DFT results

Mn6AlGe (space group P4/mmm) was studied in r2SCAN, where its average volume per atom equals 14 Å3/atom. Th2Cu2In (space group Cmmm) was studied in r2SCAN, where its average volume per atom equals 23 Å3/atom. Within r2SCAN, Na3AsSe3 (space group P213) is found to have an average volume per atom of 25 Å3/atom. Within r2SCAN, Ba2Sr5Ca5 (space group C2/m) is found to have an average volume per atom of 52 Å3/atom. As measured, CaTiO3 (Pnma) has a volume of 11.18 Å³/atom (diffraction). Within r2SCAN, CaTiO3 (space group P63/mmc) is found to have an average volume per atom of 12 Å3/atom. Within r²SCAN+rVV10, V5As3 (space group Pnma) is found to have an average volume per atom of 15 Å3/atom. Within r2SCAN, Ce2CuGe (space group Pmn21) is found to have an average volume per atom of 25 Å3/atom. Within HSE06, Cd3O2S (space group Cmc21) is found to have an average volume per atom of 19 Å3/atom. Within r2SCAN, AcIr3Ga2 (space group P6/mmm) is found to have an average volume per atom of 18 Å3/atom. TbTiO3Br (space group C2/m) was studied in HSE06, where its average volume per atom equals 16 Å3/atom. As measured, SrTiO3 (Pm-3m) has a volume of 11.91 Å³/atom (diffraction). Within HSE06, SrTiO3 (space group R3c) is found to have an average volume per atom of 12 Å3/atom. In the lab, Sc3In (P63/mmc) shows a volume of 23.13 Å³/atom (diffraction). Within r2SCAN, Ni3Sn-type Sc3In is found to have an average volume per atom of 23 Å3/atom. When LiCa3OsO6 (R-3c) is measured, the volume is 12.17 Å³/atom (290 K, diffraction). Within r2SCAN, LiCa3OsO6 (space group R-3c) is found to have an average volume per atom of 12 Å3/atom. Fe7Co24Sb (space group Pm-3m) was studied in r2SCAN, where its average volume per atom equals 11 Å3/atom. Within r2SCAN, Ti2Mn (space group I4/mmm) is found to have an average volume per atom of 15 Å3/atom. CoRu6Al (space group P4/mmm) was studied in r2SCAN, where its average volume per atom equals 13 Å3/atom.